Cd(OH)Br (Pnma, orthorhombic) / r²SCAN / electron mass in the lightest direction 0.29 mₑ / electron mass in the heaviest direction 0.31 mₑ / density-of-states mass of the electrons 0.29 mₑ / electrons' distance to the next band at their edge 1.74 eV / electrons' least distance to the next band, among the states near their edge 1.50 eV / hole mass in the lightest direction 0.43 mₑ
KI4 (P4/mcc, tetragonal) / GGA-PBE / net moment 0.0 μB/atom
MoSi2-type Au2Al / r²SCAN / volume 16 Å³/atom
Li2PdH4 (I4/mmm, tetragonal) / r2SCAN+rVV10 / volume 9 Å³/atom
CsSbOS (P2_1, monoclinic) / a learned potential, on a structure that the potential relaxed and DFT didn't / volume by a learned potential, on a structure that it relaxed and DFT didn't 29.28 Å³ per atom / formation energy by a learned potential, on a structure that it relaxed and DFT didn't -1.258 eV per atom / energy above rivals by a learned potential, on a structure that it relaxed and DFT didn't 73 meV per atom
LaHI2 (R3m, rhombohedral) / HSE / calculated least direct gap 4.01 eV / calculated band gap with spin-orbit coupling 3.85 eV
PdAu (P-6m2) / r²SCAN / volume 16 Å³/atom
Mo2CuBe3 (R-3m) / anisotropic Eliashberg theory in PBEsol / superconducting temperature by anisotropic Eliashberg theory 0.7 K
rock-salt TiC, species: O2 / r²SCAN / energy given off on taking up O2 8.71 eV per molecule / mass that the first step takes up as O2 4.5 %
InPS4 (Pc, monoclinic) / r2SCAN+rVV10 / calculated band gap 2.6 eV; vs measured: InPS4 (I-4): band gap = 3.44 eV
Bi4MgNb2O12 (Fmm2) / r²SCAN / electronic permittivity 5.33 / lowest optical vibration at Γ 20 cm⁻¹ / highest vibration at Γ, with the longitudinal shift 808 cm⁻¹
CsBrF4 (C2/m) / HSE (remark: without LO-TO splitting) / top optical phonon 538 cm-1
SrZnSiSe4 (Ama2, orthorhombic) / r²SCAN / calculated band gap 2.6 eV; vs measured: SrZnSiSe4 (orthorhombic): band gap = 1.93 eV
CaSn2Bi (P4/mmm, tetragonal), wavelength: 633, thickness: 10 / GGA-PBE / least plasma energy over polarisations 6.31 eV / reflectance at 633 nm 80 % / plasmonic quality −ε1/ε2 at 633 nm 1.42 / lightness L* 91 / redness a* -1 / yellowness b* 7
Na2S5 (R-3) / r²SCAN / net moment 0.0 μB/atom
ZnSiSbAs (Cc, monoclinic) / r2SCAN+rVV10 / hole mass in the heaviest direction 0.49 mₑ / holes' distance to the next band at their edge 0.16 eV / electrons' least distance to the next band, among the states near their edge 0.00 eV / holes' least distance to the next band, among the states near their edge 0.09 eV / distance from the electrons' edge to the other spin's 0.00 eV / distance from the holes' edge to the other spin's 0.00 eV